- Tc3CrBi2BaKO12 (R3, #146): r2SCAN atomic volume 12.7 Å³ per atom
- Fe2Mg2Se5 (C2, #5): r²SCAN+rVV10 atomic volume 25.1 Å³ per atom
- Si8B12P (P-1, #2), spin polarization neglected: r2SCAN atomic volume 12.9 Å³ per atom
- MoFe2O6 (P-1, #2): r²SCAN+U atomic volume 12.9 Å³ per atom
- monoclinic CrS: HSE06 atomic volume 17.4 Å³ per atom [measured: CrS (P63/mmc): volume = 14.81 Å³/atom (diffraction)]
- β-AuSe, spin polarization neglected: r²SCAN+rVV10 atomic volume 23.4 Å³ per atom [measured: AuSe (C2/m): volume = 23.02 Å³/atom (diffraction)]
- Al2Mn (Immm, #71): r2SCAN atomic volume 14.2 Å³ per atom
- GaBi3Te6 (Cm, #8): r²SCAN+rVV10 atomic volume 34.3 Å³ per atom